{"compound": "LaAuO", "space_group": "P4/nmm", "method": "DFT (r2SCAN)", "∂E_g/∂p [meV/GPa]": -28.6, "theoretical change in band gap per unit volumetric strain [eV]": 2.27, "theoretical dE_g^dir/d ln V [eV]": 1.08, "bulk modulus (K) [GPa]": 79.4}
{"compound": "Rb2KMoF6", "space_group": "Fm-3m, #225", "method": "r2SCAN+U", "∂E_g/∂p [meV/GPa]": 58.1, "theoretical change in band gap per unit volumetric strain [eV]": -2.30, "theoretical dE_g^dir/d ln V [eV]": -2.67, "logarithmic volume derivative of the magnetic moment": 0.01, "bulk modulus (K) [GPa]": 39.7}
{"compound": "CaLaAgTe2Se", "space_group": "Cmcm, #63", "method": "r2SCAN+rVV10", "∂E_g/∂p [meV/GPa]": -47.1, "theoretical change in band gap per unit volumetric strain [eV]": 2.15, "theoretical dE_g^dir/d ln V [eV]": 1.52, "bulk modulus (K) [GPa]": 45.7}
{"compound": "C10H12MnN2O6", "space_group": "C2/c, #15", "method": "r2SCAN+rVV10", "∂E_g/∂p [meV/GPa]": -19.7, "theoretical change in band gap per unit volumetric strain [eV]": 0.38, "theoretical dE_g^dir/d ln V [eV]": 0.38, "logarithmic volume derivative of the magnetic moment": 0.01, "bulk modulus (K) [GPa]": 19.2}
{"compound": "CaV2O6", "space_group": "C2/m, #12", "method": "DFT (r2SCAN)", "∂E_g/∂p [meV/GPa]": -10.2, "theoretical change in band gap per unit volumetric strain [eV]": 0.20, "theoretical dE_g^dir/d ln V [eV]": 0.85, "bulk modulus (K) [GPa]": 19.2, "lab value": "bulk modulus = 49.1 GPa (powder, high-pressure synchrotron X-ray diffraction)"}
{"compound": "TiVO4", "space_group": "P21/c, #14", "method": "r2SCAN+U", "∂E_g/∂p [meV/GPa]": -3.3, "theoretical change in band gap per unit volumetric strain [eV]": 0.82, "theoretical dE_g^dir/d ln V [eV]": 0.35, "logarithmic volume derivative of the magnetic moment": 0.59, "bulk modulus (K) [GPa]": 249}
{"compound": "Sn3WO6", "space_group": "C2/c, #15", "method": "r2SCAN+rVV10", "∂E_g/∂p [meV/GPa]": -95.7, "theoretical change in band gap per unit volumetric strain [eV]": 3.05, "theoretical dE_g^dir/d ln V [eV]": 2.87, "bulk modulus (K) [GPa]": 31.9}
{"compound": "Na3Ga(PO4)2", "space_group": "P-1, #2", "method": "DFT (r2SCAN)", "∂E_g/∂p [meV/GPa]": 61.2, "theoretical change in band gap per unit volumetric strain [eV]": -3.20, "theoretical dE_g^dir/d ln V [eV]": -3.03, "bulk modulus (K) [GPa]": 52.3}
{"compound": "ordered Ba0.25Ca0.75Se", "space_group": "P63/mmc, #194", "method": "r2SCAN+rVV10", "∂E_g/∂p [meV/GPa]": -37.1, "theoretical change in band gap per unit volumetric strain [eV]": 1.83, "theoretical dE_g^dir/d ln V [eV]": 1.11, "bulk modulus (K) [GPa]": 49.4}
{"compound": "K2BeF4", "space_group": "Pnma, #62", "method": "DFT (r2SCAN)", "∂E_g/∂p [meV/GPa]": 181, "theoretical change in band gap per unit volumetric strain [eV]": -6.45, "theoretical dE_g^dir/d ln V [eV]": -6.45, "bulk modulus (K) [GPa]": 35.6}
{"compound": "CuC10N4H4S4Cl2", "space_group": "P-1", "method": "r2SCAN+rVV10", "∂E_g/∂p [meV/GPa]": -45.8, "theoretical change in band gap per unit volumetric strain [eV]": 0.67, "theoretical dE_g^dir/d ln V [eV]": 0.53, "bulk modulus (K) [GPa]": 14.6}
{"compound": "Cs3Bi7Se12", "space_group": "Cm, #8", "method": "r2SCAN+rVV10", "∂E_g/∂p [meV/GPa]": -18.2, "theoretical change in band gap per unit volumetric strain [eV]": 0.57, "theoretical dE_g^dir/d ln V [eV]": 0.57, "bulk modulus (K) [GPa]": 31.3}
{"compound": "EuMg2Sb2", "space_group": "P-3m1", "method": "r2SCAN+rVV10", "∂E_g/∂p [meV/GPa]": -43.7, "theoretical change in band gap per unit volumetric strain [eV]": 1.89, "theoretical dE_g^dir/d ln V [eV]": 1.47, "logarithmic volume derivative of the magnetic moment": 0.02, "bulk modulus (K) [GPa]": 43.3}
{"compound": "C6H11Cl13N2Zn6", "space_group": "C2, #5", "method": "r2SCAN+rVV10", "∂E_g/∂p [meV/GPa]": -38.4, "theoretical change in band gap per unit volumetric strain [eV]": 0.49, "theoretical dE_g^dir/d ln V [eV]": 0.49, "bulk modulus (K) [GPa]": 12.8}
{"compound": "ordered Hg0.5Zn0.5Te", "space_group": "Pmn21, #31", "method": "r2SCAN+rVV10", "∂E_g/∂p [meV/GPa]": 71.3, "theoretical change in band gap per unit volumetric strain [eV]": -3.34, "theoretical dE_g^dir/d ln V [eV]": -3.34, "bulk modulus (K) [GPa]": 46.8}
{"compound": "K2NaGaAs2", "space_group": "Ibam, #72", "method": "r2SCAN+rVV10", "∂E_g/∂p [meV/GPa]": 162, "theoretical change in band gap per unit volumetric strain [eV]": -4.14, "theoretical dE_g^dir/d ln V [eV]": -4.14, "bulk modulus (K) [GPa]": 25.6}
{"compound": "AgIn2F7", "space_group": "R-3m, #166", "method": "DFT (r2SCAN)", "∂E_g/∂p [meV/GPa]": -34.4, "theoretical change in band gap per unit volumetric strain [eV]": 3.18, "theoretical dE_g^dir/d ln V [eV]": 3.17, "bulk modulus (K) [GPa]": 92.4}
{"compound": "Mn3(P2O7)2", "space_group": "P-1, #2", "method": "r2SCAN+U", "∂E_g/∂p [meV/GPa]": -31.7, "theoretical change in band gap per unit volumetric strain [eV]": 0.45, "theoretical dE_g^dir/d ln V [eV]": 0.34, "logarithmic volume derivative of the magnetic moment": 0.00, "bulk modulus (K) [GPa]": 14.1}
{"compound": "Na3Y(CO3)3", "space_group": "Ama2", "method": "DFT (r2SCAN)", "∂E_g/∂p [meV/GPa]": 45.5, "theoretical change in band gap per unit volumetric strain [eV]": -3.13, "bulk modulus (K) [GPa]": 68.7}
{"compound": "ordered SrHf0.25Ti0.75O3", "space_group": "Cmmm, #65", "method": "DFT (r2SCAN)", "∂E_g/∂p [meV/GPa]": 13.3, "theoretical change in band gap per unit volumetric strain [eV]": -2.43, "bulk modulus (K) [GPa]": 183}
{"compound": "CsCoCl3", "space_group": "P63/mmc, #194", "method": "r2SCAN+U+rVV10", "∂E_g/∂p [meV/GPa]": -63.7, "theoretical change in band gap per unit volumetric strain [eV]": 1.40, "theoretical dE_g^dir/d ln V [eV]": 1.36, "logarithmic volume derivative of the magnetic moment": 0.04, "bulk modulus (K) [GPa]": 21.9}
{"compound": "GaGeAsSe", "space_group": "P3m1, #156", "method": "r2SCAN+rVV10", "∂E_g/∂p [meV/GPa]": -235, "theoretical change in band gap per unit volumetric strain [eV]": 5.77, "theoretical dE_g^dir/d ln V [eV]": 3.97, "bulk modulus (K) [GPa]": 24.5}
{"compound": "Na6OsO6", "space_group": "R-3, #148", "method": "DFT (r2SCAN)", "∂E_g/∂p [meV/GPa]": -12.4, "theoretical change in band gap per unit volumetric strain [eV]": 0.57, "theoretical dE_g^dir/d ln V [eV]": 0.59, "logarithmic volume derivative of the magnetic moment": 0.08, "bulk modulus (K) [GPa]": 45.7}
{"compound": "MgCl2·2H2O", "space_group": "C2/m, #12", "method": "r2SCAN+rVV10", "∂E_g/∂p [meV/GPa]": 84.6, "theoretical change in band gap per unit volumetric strain [eV]": -2.01, "theoretical dE_g^dir/d ln V [eV]": -2.01, "bulk modulus (K) [GPa]": 23.8}